DFT results

potassium hexabromoselenate (K2SeBr6) [#225], +1% biaxial strain parallel to (001), zero out-of-plane strain; PBE0@PBE; calculated band gap 3.1 eV
ordered GaP0.2As0.8 [#160], (0001) plane strained biaxially by +0.5%; PET-OMat-S (machine-learned potential); volume 23 Å³ per atom
Ag3AsSe3 [#161]; PET-MAD-S 1.6 (machine-learned potential); volume 24 Å³ per atom [observed: volume = 23.06 Å³/atom (diffraction)]
Sr2TiSnO6 [P4/mmm]; DFT (PBE) (remark: doubtful: it includes the strain energy of another functional's geometry); formation energy -2.6 eV per atom
PtCo3Ge2Si2 [Pm], at 3 GPa; rSCAN; calculated band gap 0.0 eV
GeSi3 [P-4m2], +2% biaxial strain in the (100) plane, other dimensions held; DFT (PBE) (remark: without LO-TO splitting); highest zone-center phonon frequency 462 cm⁻¹ [observed: Si0.75Ge0.25 (diamond-type random alloy, Fd-3m): highest zone-centre phonon = 502 cm⁻¹ (film, 300 K, Raman scattering)]
Li2PdP2O7 [Imma]; DFT (PBE); longest distance from Li to its first shell of neighbours 2.047 Å
ordered Ga0.5Al0.5Sb [#156], under uniaxial strain of +0.75% in the [11-20] direction; PBE0@PBE; calculated band gap 1.5 eV
HfTaNb2C4 [#65]; DFT (r2SCAN); volume 11 Å³ per atom
TiMo3N4 [#10], (001) plane strained biaxially by -0.8%; SevenNet-l3i5 (machine-learned potential); volume 10 Å³ per atom
rhombohedral antimony, (0001) plane strained biaxially by +2%; PBE+D3(BJ) (remark: doubtful); density of states within about 0.2 eV of the Fermi level 0.076 states/eV per atom
Pb2NbTiO6 [#123], (110) plane strained biaxially by +2.4%; DFT (LDA) (remark: doubtful: the k-mesh, or the interpolation on it, may be too coarse); density of states within about 0.2 eV of the Fermi level 0.235 states/eV per atom
ordered K1.5Na0.5TeO3 [#147]; r2SCAN+D4; volume 18 Å³ per atom
K4InTaCl12 [#166]; PET-MAD-S 1.6 (machine-learned potential); formation energy -1.9 eV per atom
ordered Ga0.5Al0.5N [#8]; DFT (PBEsol); volume 11 Å³ per atom
Ni3Pd [#225]; MEAM (force field); volume 12 Å³ per atom
Ca2SiO4 [P63mc]; DFT (r2SCAN); volume 14 Å³ per atom [observed: Ca2SiO4 (P21/c): volume = 12.37 Å³/atom (diffraction)]
rocksalt vanadium nitride; DFT (PBE) (remark: without LO-TO splitting); highest zone-center phonon frequency 358 cm⁻¹
WVSe2Te2 [#187]; vdW-DF-C09; volume 22 Å³ per atom
ordered In0.125Al0.875P0.625As0.375 [#8]; DFT (PBEsol); mean electron effective mass 0.34 electron masses
PbSnBi2 [#156]; DFT (LDA); density of states within about 0.2 eV of the Fermi level 0.296 states/eV per atom
MoSeTe [#6], (001) plane strained biaxially by +1.6%; vdW-DF-C09; mean electron effective mass 0.81 electron masses
half-Heusler DyPtBi, (001) plane strained biaxially by +3.6%; DFT (PBEsol); density 12.19 g/cm³; mean distance to the nearest neighbour 2.929 Å; shortest distance from Dy to its first shell of neighbours 2.929 Å; longest distance from Dy to its first shell of neighbours 2.929 Å; strain normal to the (001) plane -2.852 %
K5AuCSe [#160]; DFT (PBE); formation energy 0.0 eV per atom
ordered Cd0.2Zn0.8S [#160], +2.4% biaxial strain parallel to (0001), zero out-of-plane strain; Stillinger-Weber (force field); energy relative to the unstrained cell 13.93 meV/atom; mean in-plane stress, positive in tension 4.446 GPa
ordered GaP0.5As0.5 [#156]; DFT (LDA); elastic constant C33 168.5 GPa; elastic constant C44 44.76 GPa; Poisson's ratio (Hill average) 0.243; Vickers hardness (empirical estimate) 7.642 GPa; longitudinal speed of sound in a polycrystal 5.516 km/s; transverse speed of sound in a polycrystal 3.212 km/s
LaYSc2O6 [#187]; r2SCAN0; calculated band gap 5.9 eV
CaCu2O2 [#141], lattice fixed to that of SrCu2O2; DFT (PBE); lowest optical phonon at the zone centre (negative if imaginary) -120.0 cm⁻¹; mean electronic relative permittivity 6.032; long-wavelength refractive index (mean over directions) 2.456
Cs2PbSnI6 [#123]; DFT (PBE); mean electron effective mass 0.12 electron masses
NbReS2Se2 [#187], under uniaxial strain of -2% in the [1-100] direction; r2SCAN+D3(BJ); density of states within about 0.2 eV of the Fermi level 0.658 states/eV per atom; energy relative to the unstrained cell 2.183 meV/atom; uniaxial stress, positive in tension -2.034 GPa
BaAlSiH [#156], (0001) plane strained biaxially by -0.5%; DFT (PBE); volume 21 Å³ per atom
Pb4Sn2Sb2O13 [#44]; optB88-vdW; formation energy -1.5 eV per atom